{"compound": "Y2BiS2", "space_group": "I4/mmm", "method": "DFT (r2SCAN)", "crystal density [g/cm^3]": 5.296, "mean NN distance [Å]": 2.883, "unit cell dimension a [Å]": 4.479, "c lattice constant [Å]": 14.10, "mean bond length between the S site and its 4 nearest neighbours [Å]": 2.653}
{"compound": "ZrTaCSn", "space_group": "P6_3mc", "method": "DFT (r2SCAN)", "crystal density [g/cm^3]": 10.02, "mean NN distance [Å]": 2.422}
{"compound": "CoAg2", "space_group": "I4/mmm", "method": "DFT-PBEsol", "crystal density [g/cm^3]": 10.37, "mean NN distance [Å]": 2.691, "unit cell dimension a [Å]": 2.721, "c lattice constant [Å]": 11.88, "mean bond length between the Ag site and its 12 nearest neighbours [Å]": 2.773}
{"compound": "MgScAu4Zn2", "space_group": "R-3m", "system": "R-3m order with 50% unlike pairs", "method": "DFT (r2SCAN)", "crystal density [g/cm^3]": 12.01, "mean NN distance [Å]": 2.735, "unit cell dimension a [Å]": 4.549, "c lattice constant [Å]": 45.75}
{"compound": "Cd5Hg3S7Te", "space_group": "Cm", "method": "hybrid DFT (HSE06)", "crystal density [g/cm^3]": 5.864, "mean NN distance [Å]": 2.569, "unit cell dimension a [Å]": 14.66, "lattice parameter b [Å]": 8.478, "c lattice constant [Å]": 6.907, "β (conventional cell) [deg]": 90.00}
{"compound": "CuSiPS", "space_group": "R3m", "method": "DFT (r2SCAN)", "crystal density [g/cm^3]": 3.636, "mean NN distance [Å]": 2.159, "unit cell dimension a [Å]": 3.671, "c lattice constant [Å]": 18.16, "mean bond length between the P site and its 4 nearest neighbours [Å]": 2.291}
{"compound": "K2PbGe2Te4", "space_group": "C2/m", "method": "DFT (r2SCAN)", "crystal density [g/cm^3]": 5.157, "mean NN distance [Å]": 2.976, "unit cell dimension a [Å]": 17.93, "lattice parameter b [Å]": 4.251, "c lattice constant [Å]": 9.028, "β (conventional cell) [deg]": 118.2}
{"compound": "WVS4", "space_group": "Cmm2", "method": "r2SCAN+D3(BJ)", "crystal density [g/cm^3]": 5.704, "mean NN distance [Å]": 2.357, "unit cell dimension a [Å]": 3.177, "lattice parameter b [Å]": 12.11, "c lattice constant [Å]": 5.492, "mean bond length between the V site and its 6 nearest neighbours [Å]": 2.351}
{"compound": "FeCo3Si2", "space_group": "Cm", "system": "Cm order with 53% unlike pairs", "method": "DFT-PBEsol", "crystal density [g/cm^3]": 7.704, "mean NN distance [Å]": 2.331}
{"compound": "ZrGa3", "space_group": "I4/mmm", "method": "DFT (r2SCAN)", "crystal density [g/cm^3]": 7.259, "mean NN distance [Å]": 2.745, "unit cell dimension a [Å]": 3.882, "c lattice constant [Å]": 9.119, "mean bond length between the Ga site and its 12 nearest neighbours [Å]": 2.911, "measured": "a = 3.971, c = 8.729 Å (diffraction)"}
{"compound": "MgAgCl3", "space_group": "P2_1/m", "method": "DFT (r2SCAN)", "crystal density [g/cm^3]": 3.436, "mean NN distance [Å]": 2.489, "unit cell dimension a [Å]": 7.029, "lattice parameter b [Å]": 3.718, "c lattice constant [Å]": 8.899, "β (conventional cell) [deg]": 97.57}
{"compound": "CaPdSn2", "space_group": "Pnma", "method": "DFT (r2SCAN)", "crystal density [g/cm^3]": 6.797, "mean NN distance [Å]": 2.810, "unit cell dimension a [Å]": 8.539, "lattice parameter b [Å]": 7.332, "c lattice constant [Å]": 5.993, "mean bond length between the Ca site and its 17 nearest neighbours [Å]": 3.554}
{"compound": "AgAu4SbSn2", "space_group": "Pmm2", "method": "DFT-PBEsol", "crystal density [g/cm^3]": 12.41, "mean NN distance [Å]": 2.781, "unit cell dimension a [Å]": 5.471, "lattice parameter b [Å]": 6.628, "c lattice constant [Å]": 4.629, "mean bond length between the Sb site and its 12 nearest neighbours [Å]": 3.188}
{"compound": "CrPt9Ag2", "space_group": "P4/mmm", "method": "DFT-PBEsol", "crystal density [g/cm^3]": 18.72, "mean NN distance [Å]": 2.731, "unit cell dimension a [Å]": 3.908, "c lattice constant [Å]": 11.75, "mean bond length between the Ag site and its 12 nearest neighbours [Å]": 2.789}
{"compound": "Sn6SSe2Te3", "space_group": "C2/m", "method": "DFT (r2SCAN)", "crystal density [g/cm^3]": 6.094, "mean NN distance [Å]": 3.028, "unit cell dimension a [Å]": 22.61, "lattice parameter b [Å]": 4.362, "c lattice constant [Å]": 7.520, "β (conventional cell) [deg]": 109.2}
{"compound": "Mg5Y", "space_group": "P4/mmm", "method": "DFT (r2SCAN)", "crystal density [g/cm^3]": 2.427, "mean NN distance [Å]": 3.105, "unit cell dimension a [Å]": 3.521, "c lattice constant [Å]": 11.61, "closest interatomic contact involving magnesium [Å]": 3.053}
{"compound": "BaYAlO4", "space_group": "I4mm", "method": "DFT-PBEsol", "crystal density [g/cm^3]": 5.788, "mean NN distance [Å]": 2.028, "unit cell dimension a [Å]": 3.690, "c lattice constant [Å]": 13.37, "mean bond length between the Y site and its 9 nearest neighbours [Å]": 2.508}
{"compound": "Ba2ScBiSn2O9", "space_group": "Cmmm", "method": "DFT (r2SCAN)", "crystal density [g/cm^3]": 7.257, "mean NN distance [Å]": 2.191, "unit cell dimension a [Å]": 5.822, "lattice parameter b [Å]": 17.37, "c lattice constant [Å]": 4.117, "mean bond length between the Sn site and its 6 nearest neighbours [Å]": 2.049}
{"compound": "ordered HgGeP0.5As1.5", "space_group": "P1", "method": "DFT (r2SCAN)", "crystal density [g/cm^3]": 6.755, "mean NN distance [Å]": 2.449, "unit cell dimension a [Å]": 7.008, "lattice parameter b [Å]": 7.012, "c lattice constant [Å]": 8.378}
{"compound": "TiHfCN", "space_group": "P4/mmm", "method": "DFT (r2SCAN)", "crystal density [g/cm^3]": 9.562, "mean NN distance [Å]": 2.211, "unit cell dimension a [Å]": 3.127, "c lattice constant [Å]": 4.481, "mean bond length between the Hf site and its 6 nearest neighbours [Å]": 2.221}
{"compound": "Cr2AgCu", "space_group": "P4/mmm", "method": "DFT-PBEsol", "crystal density [g/cm^3]": 8.591, "mean NN distance [Å]": 2.527, "unit cell dimension a [Å]": 3.574, "c lattice constant [Å]": 4.168, "mean bond length between the Ag site and its 12 nearest neighbours [Å]": 2.672}
{"compound": "BeAg2GeS4", "space_group": "I-42m", "method": "DFT (r2SCAN)", "crystal density [g/cm^3]": 4.479, "mean NN distance [Å]": 2.257, "unit cell dimension a [Å]": 5.066, "c lattice constant [Å]": 12.29, "mean bond length between the Ge site and its 4 nearest neighbours [Å]": 2.244}
{"compound": "TiAg2Al", "space_group": "Fm-3m", "method": "DFT (r2SCAN)", "crystal density [g/cm^3]": 7.345, "mean NN distance [Å]": 2.773, "unit cell dimension a [Å]": 6.405, "mean bond length between the Ag site and its 8 nearest neighbours [Å]": 2.773}
{"compound": "Sn2CdTe3", "space_group": "C2/c", "method": "DFT (r2SCAN)", "crystal density [g/cm^3]": 6.571, "mean NN distance [Å]": 3.090, "unit cell dimension a [Å]": 7.636, "lattice parameter b [Å]": 13.36, "c lattice constant [Å]": 7.690, "β (conventional cell) [deg]": 109.3}